In experiments on unstrained MnPS1.5Se1.5 (alloy, layered rhombohedral, MnPSe3 type, R-3), the ordered moment is 4.37 μB (for Mn, 15 K, neutron magnetic PDF). We ran LDA+U on monoclinic Mn₂P₂S₃Se₃ (Cm) ((001) biaxial strain, ε_∥ = -1.5%, ε_⊥ = 0) and found that its largest atomic spin magnetic moment is 4.271 Bohr magnetons.